[GGA-PBEsol] Sc₅Si₃ (space group #193): E_f = -0.82 eV atom⁻¹; vs measured: formation enthalpy -719.1 kJ/mol, or -0.9316 eV/atom (solute-solvent drop calorimetry at 1473 K)
[r²SCAN] Mn2FeAl3 (space group P4/mmm): E_f = -0.28 eV atom⁻¹
[r²SCAN] Sr₄BiRuV₆O₂₂ (space group #1): E_f = -2.66 eV atom⁻¹
[r2SCAN+rVV10] orthorhombic Ba2SiO4 (space group Pnma): E_f = -3.33 eV atom⁻¹; vs measured: formation enthalpy -2297 kJ/mol (298 K, calorimetry)
[r2SCAN+D4] SbTeI (antimony telluride iodide) (space group #156): E_f = -0.26 eV atom⁻¹; vs measured: SbTeI (C2/m): formation enthalpy -55.9 kJ/mol (at 298 K, by electromotive force measurements)
[r2SCANh] Lu₆CuIn₅O₁₈ (space group #8): E_f = -2.72 eV atom⁻¹
[HSE] TiTaSbO6 (space group Cc): E_f = -2.57 eV atom⁻¹
[r²SCAN] HgZnSiS₄ (space group #82): E_f = -0.67 eV atom⁻¹
[GGA-PBEsol] pyrochlore yttrium dititanate (space group #227): E_f = -3.43 eV atom⁻¹; vs measured: formation enthalpy -3874 kJ/mol (298 K)
[r²SCAN] YAl₃N₄ (space group #8): E_f = -1.43 eV atom⁻¹
[r²SCAN] TmAuAl₂ (space group #63): E_f = -0.72 eV atom⁻¹
[HSE] Ba₃ZrNb₂O₉ (space group #194): E_f = -3.06 eV atom⁻¹
[r²SCAN] Co₅Al₆ (space group #71): E_f = -0.46 eV atom⁻¹
[r²SCAN] Sc6GeS5 (space group C2/m): E_f = -1.94 eV atom⁻¹
[r²SCAN] Pt₂AgH₂ (space group #139): E_f = 0.11 eV atom⁻¹
[r²SCAN] Ti₈TaV₁₅O₅₆ (space group #146): E_f = -2.77 eV atom⁻¹